DFT results

* WSe3 (Pm-3m): DFT-PBEsol volume 29.2 Å³/atom
* Pb3Si (No. 156): DFT-PBEsol formation energy 0.44 eV/atom
* Ta2O5 (No. 12): hybrid DFT (HSE06) theoretical smallest direct gap 4.757 eV [experimental value: Ta2O5 (Amm2): band gap 4.0 eV (powder, diffuse reflectance)]
* CsCl-type RuSi: MACE-MPA-0 (machine-learned potential) longitudinal speed of sound in a polycrystal 7.414 km/s, transverse speed of sound in a polycrystal 3.744 km/s, elastic Debye temperature 536.9 K
* LuAl3O6 (No. 146): DFT-PBE bulk modulus 188 GPa
* DyNiSb (No. 216): DFT (r2SCAN) volume 21.1 Å³/atom [experimental value: volume 20.92 Å³/atom (diffraction)]
* W2MoSe9 (No. 65): DFT (r2SCAN) density of states within about 0.4 eV of the Fermi level 0.708 states/eV per atom
* PrNi2Sb2 (No. 139), under 1.5 GPa pressure: DFT (r2SCAN) (remark: not the ground state) volume 20.1 Å³/atom
* GaAlAsSb (No. 156): PET-OMAD-S (machine-learned potential) (remark: without LO-TO splitting) highest zone-center phonon 319 cm-1
* SrSnO3 (No. 186): DFT (r2SCAN) lattice constant a 5.890 Å, lattice constant c 5.492 Å, density 5.119 g/cm³, mean distance to the nearest neighbour 2.151 Å [experimental value: SrSnO3 (orthorhombic, Pnma): density 6.56 g/cm³ (powder, X-ray density)]
* CdVO3 (No. 99): MACE-MPA-0 (machine-learned potential) elastic constant C11 97.31 GPa, elastic constant C12 50.92 GPa, elastic constant C13 32.46 GPa, elastic constant C33 49.25 GPa, elastic constant C44 -99.89 GPa
* Ta2WS6 (No. 8), biaxial ε∥ = +1.5%, (001) plane: PBE+D3(BJ) theoretical band gap 0.00 eV
* Nb2Mo2CAs3 (No. 156): PET-MAD-S 1.6 (machine-learned potential) volume 15.2 Å³/atom
* In4GaSc3N8 (P3m1): DFT-PBEsol hole mass (harmonic mean over directions) 0.479 m_e
* TiCoAl2 (P4/mmm): RPBE density of states within about 0.2 eV of the Fermi level 0.871 states/eV per atom, mean Fermi velocity 3.051 10⁵ m/s
* PbCaSn2O6 (I-42m): WC (remark: doubtful) hole mass (harmonic mean over directions) 1.253 m_e